First-principles data

α-silver orthovanadate | rVV10 | unit cell dimension a 10.254 angstrom | lattice parameter b 5.030 angstrom | cell parameter along the c axis 10.308 angstrom | angle β between lattice vectors a and c 115.89 deg; vs experiment: a = 10.188, b = 4.975, c = 10.201 Å (single crystal, 153 K, single-crystal X-ray diffraction, on the paper's own axes)
Nb5Ge3 (I4/mcm) | HSE06+D3 | unit cell dimension a 10.018 angstrom | cell parameter along the c axis 5.026 angstrom; vs experiment: a = 10.14, c = 5.15 Å (W5Si3 type)
L12 Pt₃Co | optB86b-vdW | unit cell dimension a 3.859 angstrom; vs experiment: a = 3.83 Å (cP4)
chalcopyrite AgAlSe2 (I-42d) | BEEF-vdW | unit cell dimension a 6.120 angstrom | cell parameter along the c axis 11.049 angstrom; vs experiment: a = 5.96 Å (chalcopyrite, 300 K)
stannite Cu2CdSnSe4 (I-42m) | optB86b-vdW | unit cell dimension a 5.870 angstrom | cell parameter along the c axis 11.509 angstrom; vs experiment: a = 5.832 Å (tetragonal)
Sc2Co (I4/mcm) | DFT (r2SCAN) | unit cell dimension a 6.325 angstrom | cell parameter along the c axis 5.623 angstrom; vs experiment: a = 6.375, c = 5.616 Å (CuAl2 type)
1T-zirconium disulfide | BLYP (remark: it relaxed far from the starting structure) | unit cell dimension a 3.763 angstrom | cell parameter along the c axis 10.908 angstrom; vs experiment: a = 3.662, c = 5.813 Å (octahedral coordination)
AlTi4N3 (P63/mmc) | HSE06+D3 | unit cell dimension a 2.927 angstrom | cell parameter along the c axis 22.951 angstrom; vs experiment: a = 2.988 Å (powder, X-ray diffraction)
palladium(II) selenide (PdSe) (No. 135) | OFR2 | unit cell dimension a 11.611 angstrom | cell parameter along the c axis 7.018 angstrom; vs experiment: a = 11.565, c = 6.998 Å (153 K, diffraction)
Ir₂Ce (No. 227) | B3LYP | unit cell dimension a 7.761 angstrom; vs experiment: a = 7.581 Å (single crystal, single-crystal X-ray diffraction)
Cs2SO4 (Pnma) | r²SCAN0 | unit cell dimension a 8.239 angstrom | lattice parameter b 6.236 angstrom | cell parameter along the c axis 10.926 angstrom; vs experiment: a = 8.239, b = 6.256, c = 10.937 Å (diffraction, on the paper's own axes)
disodium octaborate (Na₂B₈O₁₃) (No. 14) | B3LYP | unit cell dimension a 8.652 angstrom | lattice parameter b 18.042 angstrom | cell parameter along the c axis 6.617 angstrom | angle β between lattice vectors a and c 93.99 deg